Simulation summary

When fluorite-type CoSi2 in Fm-3m is calculated with LDA, the density of states within about 0.2 eV of the Fermi level is 0.350 states/eV per atom and the mean Fermi velocity is 7.406 10⁵ m/s.
When O3 Sb1 V1 in P4mm is calculated with rev-vdW-DF2 (remark: not the ground state), the density is 6.052 g/cm³, the mean distance to the nearest neighbour is 1.989 Å, the lattice constant a is 3.996 Å, the lattice constant c is 3.792 Å and the mean distance from the V site to its 5 nearest neighbours is 1.964 Å.
When Co1 Cu2 Ni1 in P3m1 (-2.4% equibiaxial strain in (0001)) is calculated with LDA, the density of states within about 0.2 eV of the Fermi level is 0.677 states/eV per atom, the spin polarisation near the Fermi level is -33.04 % and the largest spin moment on one atom is 1.529 μB.
We ran GGA-PBE on Hf2 O8 Si1 Zr1 in P2 and found that its formation energy is -3.2 eV per atom.
When SrCaTi2O6 in Cmcm is calculated with PBE0, the computed band gap is 4.2 eV.
When Ge2Pb3C3Sn2 in P3m1 is calculated with rev-vdW-DF2, the density is 7.668 g/cm³, the mean distance to the nearest neighbour is 2.392 Å, the lattice constant a is 3.669 Å, the lattice constant c is 19.32 Å and the mean distance from the Pb site to its first shell of neighbours is 2.292 Å.
We ran HSE on Al1 Cl1 O1 in P2/c (keeping the FeOCl lattice) and found that its computed band gap is 6.6 eV.
We ran r²SCAN on Ga1 In3 Se2 Te2 in P3m1 and found that its computed smallest direct gap is 0.544 eV.
We ran rev-vdW-DF2 on trigonal Se in P3221 (-2.25% uniaxial strain along [11-20], other dimensions held) and found that its electron effective mass is 0.09 electron masses.
We ran GGA-PBE on As3 Ga2 In4 P3 in Cm (-0.75% [001] uniaxial strain) and found that its computed smallest direct gap is 0.281 eV.
When NiTi in I4/mmm is calculated with GGA-PBEsol, the formation energy is -0.4 eV per atom. Experiment gives NiTi (phase not stated) a formation enthalpy of -67 kJ/mol (298 K).
We ran PBE+U on EuNi9In2 in P4/mbm and found that its formation energy is -0.1 eV per atom.
When In1 N3 Sc2 in P-3m1 is calculated with LDA, the lowest optical phonon at the zone centre (negative if imaginary) is 123.3 cm⁻¹ and the mean electronic relative permittivity is 9.502.
We ran SevenNet-l3i5 (machine-learned potential) on As3 Au1 In3 P1 in Amm2 and found that its bulk modulus is 50 GPa.
We ran SevenNet-0 (machine-learned potential) on 4H-ZnSe and found that its volume is 24 Å³ per atom. Experiment gives ZnSe (F-43m) a volume of 22.76 Å³/atom (diffraction).
When Sc3TiN4 in Pm-3m (+3% uniaxial strain along [111]) is calculated with GGA-PBEsol, the energy relative to the unstrained cell is 12.54 meV/atom and the uniaxial stress, positive in tension is 12.74 GPa.